First-principles data

Task: estimate the first-order quasi-harmonic phonons in HSE06 (with r2SCAN's k-mesh correction) result for NbBO4 (I41/amd).
Answer: V(300 K) from first-order QHA with HSE06 8.85 Å3/atom, absolute ratio of negative- to positive-Grüneisen mode contributions to thermal expansion at 300 K (HSE06) 2 %, HSE06 axial thermal expansivity along a at T = 300 K 3.6 ×10⁻⁶ K⁻¹, b-axis CTE (HSE06, 300 K) 3.6 ×10⁻⁶ K⁻¹, axial TEC (1/c)(dc/dT) at 300 K from HSE06 2.5 ×10⁻⁶ K⁻¹ and lowest principal CTE at 300 K (HSE06) 2.5 ×10⁻⁶ K⁻¹
As measured, NbBO4 (I41/amd) has a volume of 8.81 Å³/atom (diffraction).

Task: estimate the first-order quasi-harmonic phonons in HSE06 (with r2SCAN's k-mesh correction) result for Y2Sc4Si6O21 (C2/m).
Answer: V(300 K) from first-order QHA with HSE06 12.05 Å3/atom and absolute ratio of negative- to positive-Grüneisen mode contributions to thermal expansion at 300 K (HSE06) 25 %

Task: estimate the hybrid HSE06, at 300 K with vibrations result for TiVCrAl (F-43m).
Answer: V(300 K) from first-order QHA with HSE06 15.42 Å3/atom

Task: estimate the first-order quasi-harmonic phonons in HSE06 (with r2SCAN's k-mesh correction) result for Al2Ta6O11 (P-3m1).
Answer: V(300 K) from first-order QHA with HSE06 11.71 Å3/atom and absolute ratio of negative- to positive-Grüneisen mode contributions to thermal expansion at 300 K (HSE06) 2 %